calcium orthovanadate in I4_122, tetragonal by DFT (r2SCAN) → volume per atom 13.6 Å³/atom
LaIr2B2 in Fddd, orthorhombic, (110)-oriented surface by DFT (r2SCAN) → surface energy 1.50 J m⁻²
NaCa15Ir8Ta8O48 in P1, triclinic, neutral O vacancy (V_O), O-rich conditions by DFT (r2SCAN) → defect formation enthalpy ΔHf 4.29 eV
manganese aluminum in C2/m, monoclinic by DFT (r2SCAN) → shear modulus 78 GPa, elastic modulus (E) 183 GPa
Li3Pd4Sc3Te14 in P3m1, trigonal by r²SCAN+rVV10 → magnetic moment per atom 0.00 Bohr magnetons per atom
Ba11Hf5S23 in P-1, triclinic by r²SCAN+rVV10 → weighted surface energy of the Wulff shape 0.39 J m⁻², largest {hkl} Wulff area fraction 59 %
Mn4Co4Rh4SnSb3 in P4mm, tetragonal by DFT (r2SCAN) → bulk modulus B 179 GPa
Fe3Co in P4/mmm, tetragonal by DFT (r2SCAN) → magnetic moment per atom 2.47 Bohr magnetons per atom; vs observed: Fe0.75Co0.25 (alloy, Im-3m): saturation moment per atom = 2.45 μB (magnetization)
Mn2FeH6 in Fm-3m, cubic by DFT (r2SCAN) → highest magnetic moment on any atom 3.96 μB, saturation magnetic polarisation Js 0.00 T, ferromagnetic stabilization energy relative to the lowest competing magnetic order -181 meV per magnetic atom
Bi3GaO6 in Cmc21 by DFT (r2SCAN) → interband spacing to the next-higher band at the electron band edge 0.22 eV, smallest energy separation to the next band among states near the valence band maximum 0.00 eV, mh* along the lightest direction 2.32 m₀, mh* along the heaviest direction 4.26 m₀, magnitude of the exchange splitting of the valence band edge 0.00 eV, energy separation between the highest and second-highest valence bands at the VBM k-point 0.06 eV
silver(I) oxide in Fd-3m, cubic by the study of doping limits (r²SCAN, against HSE06's band edges) → n-type doping limit below the conduction band minimum 0.16 eV
Ta4BeSi3As4 in Amm2, orthorhombic, (001)-oriented surface by DFT (r2SCAN) → energy of fluorine adsorption with the regularized-restored SCAN (r²SCAN) functional -0.03 eV
Ge3TeSe2 in P3m1, trigonal by r²SCAN+rVV10 → magnetic moment per atom 0.00 Bohr magnetons per atom
LaB7C3N4 in P63/m by hybrid DFT (HSE06) → computed E_gap 1.90 eV
thallium metaborate in P-1, triclinic by DFT (r2SCAN) → shear modulus 6 GPa, elastic modulus (E) 16 GPa
SbAs3S4F6 in Pbcm, orthorhombic by hybrid DFT (HSE06) → computed minimum direct energy gap 3.48 eV, computed band-gap energy (incl. SOC) 3.18 eV